{"formula": "SrAu3Ni2", "sg": "P6/mmm", "xc": "AM05", "formation energy [eV per atom]": -0.26}
{"formula": "La6InSe8", "sg": "Fm-3m", "xc": "PET-OMat-S (machine-learned potential)", "formation energy [eV per atom]": -1.78}
{"formula": "γ-InSe", "sg": "R3m", "xc": "RPA@r2SCAN", "formation energy [eV per atom]": -0.62, "measured": "formation enthalpy = -118 kJ/mol (at 298 K)"}
{"formula": "V2Ta3Si4", "sg": "P2_1/c", "xc": "PBEsol", "formation energy [eV per atom]": -0.60}
{"formula": "WMo3", "sg": "P2/m", "xc": "PET-OMat-S (machine-learned potential)", "formation energy [eV per atom]": -0.01}
{"formula": "Li2CdGeTe4", "sg": "I-42m", "xc": "HSE06", "remark": "doubtful: it includes the strain energy of another functional's geometry", "formation energy [eV per atom]": -0.61}
{"formula": "VNbFe4", "sg": "F-43m", "xc": "SCAN", "remark": "doubtful: it includes the strain energy of another functional's geometry", "formation energy [eV per atom]": -0.01}
{"formula": "AgIn3As2Te2", "sg": "P-4m2", "xc": "r2SCAN", "formation energy [eV per atom]": -0.37}
{"formula": "CsBiCl6", "sg": "R-3m", "xc": "r2SCAN", "formation energy [eV per atom]": -1.11}
{"formula": "Co3AuSn2", "sg": "P-3m1", "case": "spins ferromagnetic", "xc": "PBEsol", "remark": "doubtful", "formation energy [eV per atom]": 0.03}
{"formula": "Ca2LaAuSe4", "sg": "Cmmm", "xc": "PBEsol+D3", "remark": "doubtful: it includes the strain energy of another functional's geometry", "formation energy [eV per atom]": -1.57}
{"formula": "TiCo2Al", "sg": "P4/mmm", "xc": "LAK", "remark": "doubtful: it includes the strain energy of another functional's geometry", "formation energy [eV per atom]": -0.29, "measured": "TiCo2Al (Fm-3m): formation enthalpy = -220 kJ/mol (powder, 298 K, high-temperature direct synthesis calorimetry)"}